PET-OMat-S (machine-learned potential) gives ZnPb4SeTe4 (space group Imm2) a V/N of 42.7 A^3/atom. MACE-MPA-0 (machine-learned potential) predicts that Ca8Bi3AsO2 (space group Amm2) has a V/N of 26.5 A^3/atom. r2SCAN predicts that Ni2CoCuIn8 (space group P422) has a V/N of 18.6 A^3/atom. PBEsol predicts that PbTi2SnO6 (space group Amm2) (-1.5% uniaxial strain parallel to [100]) has a V/N of 13.1 A^3/atom. PET-OMat-S (machine-learned potential) gives Li2PdAl (space group F-43m) a V/N of 14.2 A^3/atom. As measured, Li2PdAl (F-43m) has a volume of 13.72 Å³/atom (diffraction). PBEsol gives MoCu3Co2 (space group P-6m2) a V/N of 12.0 A^3/atom. BEEF-vdW gives Mo2SSeTe2 (space group P3m1) a V/N of 23.8 A^3/atom. PET-OMat-S (machine-learned potential) predicts that Os4Ni5 (space group I4/mmm) has a V/N of 12.5 A^3/atom.